First-principles data

Within r2SCAN meta-GGA, Al₃Co₄Ti (I4/mmm) (P = 9 GPa) is found to have a magnetic moment of 0.16 μB per atom.
Within DFT (PBEsol), aluminum tantalate (P2₁/c) is found to have a V/N of 10.1 Å3/atom. When AlTaO4 (C2/m) is measured, the volume is 11.73 Å³/atom (diffraction).
MoRu₅Si₄ (P4/mmm) was studied in r2SCAN meta-GGA, where its bulk modulus B0 equals 284 GPa.
ruthenium tetroxide (C2/c) (+1% equibiaxial strain in (001)) was studied in r2SCAN+D3(BJ), where its V/N equals 14.8 Å3/atom.
antifluorite potassium hexachlororhenate was studied in vdW-DF-cx (remark: not the ground state), where its magnetic moment equals 0.33 μB per atom.
C20H10I8O4 (P-1) was studied in DFT-LDA (remark: doubtful), where its CBM effective mass equals 2.53 m_0.
A two-dimensional crystal of FIPb (uniaxial ΔL/L0 = +2% along the in-plane direction orthogonal to a shortest lattice vector) was studied in N12-SX, where its electron affinity (EA) equals 3.80 eV.
Within r2SCAN+D3(BJ), MgSn3O4 (I4mm) is found to have a reciprocal of the direction-averaged inverse hole effective mass of 1.571 m_0.
Within r2SCAN meta-GGA, LuTi2Ir2 (I4/mmm) is found to have a V/N of 18.8 Å3/atom.
Within DFT (PBEsol), CoHfPd₂Si₄ (Pm) is found to have a density of electronic states g(E) within roughly 0.2 eV on either side of the Fermi level of 0.363 states/eV per atom.
C₇H₁₀O₅ (P2₁) was studied in rVV10, where its V/N equals 8.7 Å3/atom. In the lab, it shows a volume of 8.64 Å³/atom (293 K, diffraction).
Within r2SCAN meta-GGA, BaAu2SiS3Se (P1) (on the lattice of BaAg2SiS3Se) is found to have a median ħω of optical transitions of 5.343 eV.
As₄Ga₃P₂Sb₃ (P3m1) was studied in HSE06 hybrid DFT, where its calculated band gap equals 0.00 eV.
Within SevenNet-0 (machine-learned potential), AsBa₄NiO₈ (Cmmm) is found to have a V/N of 15.8 Å3/atom.
indium monoselenide (C2/m) was studied in HSE06+D3, where its V/N equals 28.2 Å3/atom.
Within r2SCAN meta-GGA, Al₃Ru₂ (I4/mmm) (P = 2.5 GPa) is found to have a change in cell volume of -1.237 %.
BiSbSc₈Te₆ (Fmm2) (under uniaxial strain of +1% in the [010] direction) was studied in r2SCAN meta-GGA, where its density of electronic states g(E) within roughly 0.4 eV on either side of the Fermi level equals 0.619 states/eV per atom, its strain-induced change in total energy equals 0.675 meV per atom and its σ_uniaxial (tensile > 0) equals 0.693 GPa.
Within r2SCAN meta-GGA, O₆Pd₂Sr (P3̄1m) is found to have a density of electronic states g(E) within roughly 0.2 eV on either side of the Fermi level of 1.073 states/eV per atom, a Voigt–Reuss–Hill shear modulus of 33.79 GPa, a VRH Young's modulus of 90.96 GPa, a C11 of 184.2 GPa, a C12 of 108.8 GPa and a C13 of 67.48 GPa.
Ba4SSe3 (Cmmm) was studied in DFT-LDA, where its V/N equals 33.5 Å3/atom.
3R-copper scandium oxide was studied in B3LYP, where its V/N equals 13.1 Å3/atom. In the lab, it shows a volume of 12.75 Å³/atom (diffraction).
Within r2SCAN meta-GGA, Nb₁₁Ta (Cmmm) (P = 6 GPa) is found to have a density of electronic states g(E) within roughly 0.4 eV on either side of the Fermi level of 1.329 states/eV per atom.
H-type lanthanum disilicate (P1̄) (under uniaxial strain of -0.8% in the [010] direction) was studied in DD-RSH-CAM, where its calculated minimum direct band gap equals 8.645 eV.
Within HSE06+D3, C₈H₁₂N₄ (P1̄) (under uniaxial strain of +1.2% in the [001] direction) (remark: doubtful) is found to have a reciprocal of the direction-averaged inverse hole effective mass of 8.378 m_0.
Ir₂NiPb₂SiTi₃ (Amm2) was studied in SevenNet-l3i5 (machine-learned potential), where its bulk modulus B0 equals 108 GPa.